With GW (G₀W₀@PBE), we obtain for Hf2ZrSnO8 in Pmm2, no. 25 a theoretical band gap of 3.89 eV.
Calculations on 2H-tungsten(IV) selenide (under uniaxial strain of +1.6% in the [1-100] direction) with GW (G₀W₀@PBE) yield a theoretical smallest direct gap of 1.910 eV. In experiments on unstrained WSe2 (P63/mmc), the smallest direct gap is 1.62 eV (spectroscopic ellipsometry).
Calculations on ordered Sn1.5Si1.5N4 in P-6, no. 174 with r2SCAN meta-GGA yield a density of 4.989 g/cm³, a mean distance to the nearest neighbour of 1.817 Å, a lattice constant a of 8.217 Å, a lattice constant c of 3.145 Å and a mean distance from the Sn site to its 4 nearest neighbours of 2.018 Å.
Calculations on PbCrO3 in Pm-3m, no. 221 with r2SCAN meta-GGA (remark: not the ground state) yield a net moment of 0.40 μB per atom.
With MACE-MPA-0 (machine-learned potential), we obtain for Mg2Co3Ni3C2 in P-4m2, no. 115 (under biaxial strain of -3% in the (001) plane) an energy relative to the unstrained cell of 21.12 meV/atom and a mean in-plane stress, positive in tension of -10.88 GPa.
Calculations on Hf5C2N3 in C2/m, no. 12 (under biaxial strain of -4.5% in the (001) plane) with DFT (PBE) yield a density of states within about 0.2 eV of the Fermi level of 0.227 states/eV per atom, an energy relative to the unstrained cell of 97.64 meV/atom and a mean in-plane stress, positive in tension of -30.70 GPa.
Calculations on RbOs2O6 in Fd-3m with MACE-MPA-0 (machine-learned potential) yield a volume of 14.9 Å³ per atom. Experiment gives it a volume of 14.37 Å³/atom (300 K, diffraction).
With PET-OMAD-S (machine-learned potential), we obtain for CdZn2Se3 in P3m1, no. 156 a shear modulus (Hill average) of 22.35 GPa, a Young's modulus (Hill average) of 59.29 GPa, an elastic constant C11 of 90.02 GPa, an elastic constant C12 of 40.12 GPa, an elastic constant C13 of 36.81 GPa and an elastic constant C33 of 105.1 GPa.
With PET-MAD-S 1.6 (machine-learned potential), we obtain for Cu3Au-type PtCu3 a longitudinal speed of sound in a polycrystal of 4.593 km/s, a transverse speed of sound in a polycrystal of 2.391 km/s and an elastic Debye temperature of 343.1 K.
Calculations on NiCu2Al2 in R3m, no. 160 with EAM (force field) (remark: doubtful: it relaxed to a cell whose proportions differ from the given one's by over 8%) yield a shear modulus (Hill average) of 24.75 GPa, a Young's modulus (Hill average) of 67.24 GPa, an elastic constant C11 of 117.7 GPa, an elastic constant C12 of 59.30 GPa, an elastic constant C13 of 53.39 GPa and an elastic constant C33 of 145.4 GPa.
With HSE06@PBE, we obtain for SnSi5Ge6 in C2, no. 5 (under biaxial strain of -1% in the (010) plane) a theoretical smallest direct gap of 0.961 eV.
Calculations on Pt3Al4 in C2/m, no. 12 with DFT (PBEsol) yield a volume of 16.9 Å³ per atom.
Calculations on a sheet of Si with revTPSS (remark: doubtful) yield a work function of 4.59 eV.
Calculations on MoNi2Cu in P-6m2, no. 187 with DFT (PBE) yield a density of states within about 0.2 eV of the Fermi level of 0.944 states/eV per atom, a mean Fermi velocity of 3.410 10⁵ m/s, a Drude plasma energy (mean over directions) of 5.267 eV, a Drude plasma energy (in the basal plane) of 5.670 eV, a Drude plasma energy (along c) of 4.353 eV and a resistivity times mean free path, ρλ (mean over directions) of 8.201 10⁻¹⁶ Ω m².
With DFT-LDA, we obtain for TiHfCN in P4/mmm (+1.5% biaxial strain in the (001) plane) a density of states within about 0.2 eV of the Fermi level of 0.285 states/eV per atom, a mean Fermi velocity of 6.794 10⁵ m/s, an energy relative to the unstrained cell of 10.23 meV/atom and a mean in-plane stress, positive in tension of 10.13 GPa.
Calculations on HfNb2VC4 in R3m, no. 160 with r2SCAN meta-GGA yield a volume of 11.0 Å³ per atom.